Computed values

Fe3Pd3Mn2 (Pmmm) was studied in LDA (remark: not the ground state), where its magnetic moment equals 2.0 μB/atom.
Hf2PdNi3Al2 (P3m1) (-1.5% uniaxial deformation along [11-20]) was studied in AM05, where its electronic density of states near the Fermi level (within about 0.2 eV) equals 0.591 states/eV per atom.
C6H4F8N2O6 (P-1) (-0.5% uniaxial deformation along [100]) was studied in HSE06+D3, where its distance from O to its farthest first-shell neighbor equals 1.424 angstrom.
YAgSe2 (P-42_1m) was studied in SevenNet-0 (machine-learned potential), where its c44 equals 19.17 GPa, its Voigt-Reuss-Hill Poisson ratio ν_VRH equals 0.316, its longitudinal wave velocity of the polycrystalline aggregate equals 3.634 km s⁻¹, its speed of sound (shear waves, polycrystal) equals 1.884 km s⁻¹ and its θD from the mean sound velocity equals 214.0 K.
Within PET-OMAD-S (machine-learned potential), NbMoRuIr5 (Pmm2) is found to have a K0 of 310 GPa.
AlB2-type chromium diboride was studied in GGA-PBEsol, where its magnetic moment equals 0.0 μB/atom.
Within M06-SX, CeZrSbO6 (P312) is found to have a largest local magnetic moment (spin contribution) of 0.998 μ_B.
MnNbS4 (P2/m) was studied in rev-vdW-DF2, where its magnetic moment equals 0.4 μB/atom.
Within GGA-PBEsol, Na2Li2TaO4 (C2/m) is found to have an electronic density of states near the Fermi level (within about 0.2 eV) of 0.223 states/eV per atom.
Within MACE-MPA-0 (machine-learned potential), CsK2AsO4 (I-42m) is found to have a lowest optical phonon frequency at Γ (imaginary shown as negative) of 41.43 1/cm.
LaNi4Al (Cmmm) was studied in v2-sregTM, where its electronic density of states near the Fermi level (within about 0.2 eV) equals 0.471 states/eV per atom.
Within optB88-vdW, C10H8Cl2CuI2N2 (P-1) (+0.5% uniaxial deformation along [100]) (remark: doubtful) is found to have an electron effective mass of 2.96 m_0.
SrZnF4 (I41/a) (+1% biaxial strain in the (100) plane) was studied in GGA-PBEsol, where its theoretical band gap equals 5.1 eV.
lutetium sulfide (R-3m) ((0001) biaxial strain, ε = -1%) was studied in HSE06+D3, where its volume per atom equals 25 Å3/atom.
Within rev-vdW-DF2, Ti2ZnBr4 (C2/m) is found to have a volume per atom of 27 Å3/atom.
Ti5Se3S (Cm) was studied in MACE-MPA-0 (machine-learned potential), where its E_form equals -1.1 eV/atom.
vanadium digermanide (I4/mmm) was studied in GGA-PBEsol, where its K0 equals 147 GPa.
Within N12, SrGaAlS4 (P4/nbm) is found to have a theoretical band gap of 2.7 eV.
NaAl2S3I (Cm) (in the unit cell of AgAl2S3I) was studied in TASK, where its electron effective mass equals 0.56 m_0.
Within N12-SX, B4N2PAs (Pmm2) is found to have a theoretical direct band gap of 1.395 eV.
Na4SrTe2F2 (P4/mmm) (under 1 GPa pressure) was studied in r²SCAN+D3(BJ), where its volume per atom equals 27 Å3/atom.
Within HSE, Ge4SiC (P3m1) (under 15 GPa pressure) is found to have a theoretical band gap of 0.0 eV.
Within r²SCAN, W2CoAg (Pmm2) (at 2 GPa) is found to have a theoretical band gap of 0.0 eV.
RbYbS2 (P6_3/mmc) was studied in MS2 (remark: 4f levels left out), where its reciprocal of the direction-averaged inverse hole effective mass equals 0.656 m_0.
Within GGA-PBEsol, ordered VZr0.5Ti0.5Si2 (Pm) is found to have an electronic density of states near the Fermi level (within about 0.2 eV) of 0.670 states/eV per atom.
SbBSe (R-3m) was studied in r²SCAN+rVV10, where its volume per atom equals 19 Å3/atom.
Within GGA-PBEsol, GaSc2N3 (Imm2) is found to have an optical absorption threshold at 10 per micron of 3.353 eV, an optical reflectivity at a wavelength of 589 nm of 23.09 %, a refractive index at a wavelength of 589 nm of 2.850, an imaginary part of the refractive index at 589 nm of 0.000, a refractive index at a wavelength of 193 nm of 1.794 and an imaginary part of the refractive index at 193 nm of 2.230.
Ti2N2Te (P-3m1) was studied in GGA-PBEsol, where its lowest optical phonon frequency at Γ (imaginary shown as negative) equals 97.93 1/cm.
Within mBEEF, stillwellite-type strontium borophosphate (P3_221) is found to have a volume per atom of 12 Å3/atom. Measurements on it find a volume of 11.54 Å³/atom (diffraction).
Ta2MoOs (Fm-3m) was studied in MACE-MPA-0 (machine-learned potential), where its Hill shear modulus equals 145.5 GPa, its isotropic Young's modulus in the Voigt–Reuss–Hill (VRH) scheme equals 383.0 GPa, its c11 equals 591.9 GPa, its c12 equals 223.7 GPa, its c44 equals 124.3 GPa and its Voigt-Reuss-Hill Poisson ratio ν_VRH equals 0.316.
Within GGA-PBEsol, ordered In0.5Al0.5Te (I4/mcm) (initial symmetry C2/c) is found to have an E_form of -0.3 eV/atom.
Sr2HfPbO6 (R3) was studied in HSE (remark: doubtful: it includes the strain energy of another functional's geometry), where its E_form equals -2.6 eV/atom.